Simulation summary

According to PBEsol, Ca4 Se5 Sr2 Te1 (C2) (+3.38% shear strain between [100] and [010]) (remark: without LO-TO splitting) has a top optical phonon of 228 cm-1.

Measurements on InN (F-43m) find a highest zone-centre phonon of 457 cm⁻¹ (film, Raman scattering). According to PET-MAD-S 1.6 (machine-learned potential), cubic InN (remark: without LO-TO splitting) has a top optical phonon of 458 cm-1.

According to r²SCAN, Ca1 O8 Se1 Zr2 (Cmmm) (on the lattice of CaZr2TeO8) (remark: without LO-TO splitting) has a top optical phonon of 727 cm-1.

According to PBEsol, Au1 Li1 O2 (Cmcm) (remark: without LO-TO splitting) has a top optical phonon of 601 cm-1.

At the PBEsol level, In1 S6 Y3 (R3) (remark: without LO-TO splitting) shows a top optical phonon of 322 cm-1.

At the PET-MAD-S 1.6 (machine-learned potential) level, TiPt2In (P4/mmm) (on the lattice of ScPt2In) (remark: without LO-TO splitting) shows a top optical phonon of 249 cm-1.

At the SOGGA level, Ag1 Cu1 (P6/mmm) (remark: without LO-TO splitting) shows a top optical phonon of 263 cm-1.

At the SevenNet-0 (machine-learned potential) level, Co1 P1 Ta2 (Amm2) (remark: doubtful: it relaxed to a cell whose proportions differ from the given one's by over 8%; without LO-TO splitting) shows a top optical phonon of 338 cm-1.

At the PBEsol level, B1 Ga2 P3 (P3m1) (remark: without LO-TO splitting) shows a top optical phonon of 720 cm-1.

According to PBEsol, H4 P3 Ra4 Sb1 (R3m) (remark: without LO-TO splitting) has a top optical phonon of 2106 cm-1.

At the PET-OMAD-S (machine-learned potential) level, Ni6 Ta1 V1 (Cmmm) (+2% uniaxial strain along [100]) (remark: without LO-TO splitting) shows a top optical phonon of 272 cm-1.

At the PBEsol level, Mo1 Nb2 Ta1 W2 (Amm2) (remark: without LO-TO splitting) shows a top optical phonon of 272 cm-1.

In experiments on unstrained BiFeO3 (rhombohedral R3c), the highest zone-centre phonon is 525 cm⁻¹ (bulk sample, E mode, Raman spectroscopy). According to PET-OMat-S (machine-learned potential), rhombohedral BiFeO3 (R3c) (+2% biaxial strain in the (10-10) plane, other dimensions held) (remark: without LO-TO splitting) has a top optical phonon of 596 cm-1.

In experiments on unstrained Lu2O3 (Ia-3), the highest zone-centre phonon is 612 cm⁻¹ (Raman). According to PBEsol, Lu2O3 (Pnma) (on the lattice of Y2O3) (remark: without LO-TO splitting) has a top optical phonon of 568 cm-1.

As measured, O2 Sr1 (I4/mmm) has a highest zone-centre phonon of 865 cm⁻¹ (powder, Raman). At the PBEsol level, O2 Sr1 (Cmcm) (remark: without LO-TO splitting) shows a top optical phonon of 900 cm-1.

According to r²SCAN, Na1 Te1 (P-1) (remark: without LO-TO splitting) has a top optical phonon of 173 cm-1.

At the rVV10 level, ordered Hf0.25Zr0.75Se0.25Te1.75 (Pm) (remark: without LO-TO splitting) shows a top optical phonon of 211 cm-1.

In experiments on O1 Zn1 (P63mc), the highest zone-centre phonon is 552 cm⁻¹ (the silent B1 mode, at 10 K, by inelastic neutron scattering, on a single crystal). At the HSE06 level, O1 Zn1 (+2.4% biaxial strain in the (10-10) plane, other dimensions held) (remark: without LO-TO splitting) shows a top optical phonon of 518 cm-1.

According to LDA, Cu2HgPbSe4 (I-42m) (remark: without LO-TO splitting) has a top optical phonon of 211 cm-1.

At the LDA level, Bi1 K1 S1 Te1 (R3m) (remark: without LO-TO splitting) shows a top optical phonon of 211 cm-1.

According to r²SCAN, Al1 Hg1 Se1 (P-6m2) (remark: without LO-TO splitting) has a top optical phonon of 393 cm-1.

According to r²SCAN+D4, H1 I1 O1 Sr1 (P63mc) (-3% biaxial strain in the (0001) plane) (remark: without LO-TO splitting) has a top optical phonon of 3709 cm-1.

At the r²SCAN level, Al4 Sr1 Y1 (I-4m2) (remark: without LO-TO splitting) shows a top optical phonon of 395 cm-1.

According to HSE06, Al2 Au1 Cu1 O4 (P-6m2) (at 4 GPa) (remark: without LO-TO splitting) has a top optical phonon of 859 cm-1.

At the PBEsol level, Co1 Nb2 (I4/mcm) (+1.5% biaxial strain in the (110) plane) (remark: without LO-TO splitting) shows a top optical phonon of 305 cm-1.

In experiments on unstrained MgSiO3 (R-3), the highest zone-centre phonon is 802 cm⁻¹ (powder, 293 K, Raman spectroscopy). At the PBEsol level, akimotoite (MgSiO3) (R-3) (+1.5% uniaxial strain along [0001]) (remark: without LO-TO splitting) shows a top optical phonon of 765 cm-1.

According to PBEsol, As3 Ga4 N1 (Amm2) (remark: without LO-TO splitting) has a top optical phonon of 479 cm-1.

At the PBEsol level, Ga1 Ru2 V1 (P4/mmm) (remark: without LO-TO splitting) shows a top optical phonon of 275 cm-1.

According to PBEsol, Nb1 O6 Sc1 Sr2 (R-3) (on the lattice of Sr2ScBiO6) (remark: without LO-TO splitting) has a top optical phonon of 751 cm-1.

At the PBEsol level, Ga1 Ge1 In1 N4 Zn1 (Pm) (on the lattice of ZnInGaSnN4) (remark: without LO-TO splitting) shows a top optical phonon of 660 cm-1.

At the r²SCAN level, Al3 Cu4 Ti1 (I4/mmm) (remark: without LO-TO splitting) shows a top optical phonon of 339 cm-1.

According to PET-OMat-S (machine-learned potential), Al3 Ge1 Mn4 (P4/mmm) (remark: doubtful: it relaxed to a cell whose proportions differ from the given one's by over 8%; without LO-TO splitting) has a top optical phonon of 333 cm-1.